Simulation summary

| crystal | symmetry | case | method | result |
|---|---|---|---|---|
| ErTa₃C₄ | Cmmm, orthorhombic | - | r2SCAN meta-GGA | ΔE_f -0.69 eV atom⁻¹ |
| MgTi₄N₂ | Cmcm, orthorhombic | - | r2SCAN meta-GGA | ΔE_f -1.02 eV atom⁻¹ |
| grumiplucite (Bi₂HgS₄) | C2/m, monoclinic | - | r2SCAN meta-GGA | ε_∞ (r2SCAN) 10.00 |
| (001) BaS₄O₁₃ surface | C2/c, monoclinic | - | r2SCAN meta-GGA | energy of adsorption of H₂O at a metal or metalloid ion site -0.76 eV; energy of adsorption of NH₃ at a metal or metalloid ion site -0.80 eV; relative energy of adsorption ΔE_ad(H₂O) − ΔE_ad(NH₃) at a surface metal or metalloid ion 0.03 eV |
| La2O2(O2) | C2/m | (010) surface, slab: large | the study of adsorption in HSE06+D4 (starting from r²SCAN's structures) | ΔE_ads(OH) at the HSE06-D4 level 0.57 eV |
| (112) AgCu₂SbSe₄ surface | I-42m, tetragonal | - | r2SCAN meta-GGA | specific surface energy 0.31 J m⁻² |
| Ca₂AlF₇ | Pnma, orthorhombic | - | PBEsol ΔSCF, scaled to measurement | first 4f-to-5d absorption energy E_abs of Ce(III) 4.38 eV; emission energy E_em of the 5d → 4f transition of Ce³⁺ 4.26 eV |
| Mg₂ZnTe₃ | Cc, monoclinic | - | r2SCAN meta-GGA | lowest antisite pair formation energy 0.01 eV |
| Tl2Nb3S6 | R32 | - | r2SCAN meta-GGA | atomic volume 21.9 A^3/atom |
| Sc₁₆PtCu₃₂Ga₁₅ | Im-3m, cubic | - | r²SCAN, harmonic | lowest zone-center optical phonon frequency from r2SCAN (imaginary modes shown as negative) 31 1/cm; largest vibrational wavenumber at the Brillouin-zone centre (r2SCAN, LO shift omitted) 288 1/cm; lowest wavenumber of the cell-doubling phonons calculated with r2SCAN (negative if imaginary) 51 1/cm; r2SCAN imaginary soft-mode frequency (most negative value, 0 if none) 0 1/cm; maximum phonon wavenumber at the r2SCAN level 288 1/cm; centre of gravity of the r²SCAN vibrational density of states 155 1/cm |
| FePd₁₅Cu₄ | P4/mmm, tetragonal | - | r2SCAN meta-GGA | bulk elastic modulus 180 GPa |
| CdAlSbS | R3m, rhombohedral | - | r²SCAN+rVV10, without spin-orbit coupling, averaged at 300 K, over all directions | average hole effective mass 0.44 m0 |
| V5Ge3 | I4/mcm | (111) surface | r²SCAN+rVV10 | work function 4.38 eV |
| BaSr₁₁Co₆Si₁₂O₄₂ | P1, triclinic | - | r²SCAN+U | atomic volume 14.0 A^3/atom |
| Mg₂CoTa₂O₈ | C2/c, monoclinic | - | r²SCAN+U | bulk elastic modulus 118 GPa |
| Ag₄SnSe₅ | P-1, triclinic | - | r²SCAN+rVV10 | theoretical bandgap energy 0.00 eV |
| AgPtO₂ | P2/m, monoclinic | - | r²SCANh | atomic volume 13.5 A^3/atom |
| (110) pyrochlore Bi₂Ir₂O₇ surface | - | - | r2SCAN meta-GGA | specific surface energy 1.28 J m⁻² |
| Ag₈Cd₁₅PdAl₈O₃₂ | C2, monoclinic | - | r2SCAN meta-GGA | ΔE_f -1.58 eV atom⁻¹ |
| Gd2SiI2 | R-3m | - | r2SCAN meta-GGA | shear modulus G 11 GPa; Young's modulus E 28 GPa |
| Mg8V5O16 | P-1 | - | r²SCAN+U | ρ 3.98 g/cc; energy relative to competing phases 62 meV/atom |
| AgSbTe | C2/m, monoclinic | - | r2SCAN meta-GGA | bulk elastic modulus 26 GPa |
| NiVO₄ | C2/m, monoclinic | neutral vacancy on the oxygen sublattice | r²SCAN+U | vacancy-induced change in total magnetic moment 2 μ_B |
| (010) ThAuAl₂ surface | Cmcm, orthorhombic | - | r2SCAN meta-GGA | work function 4.04 eV |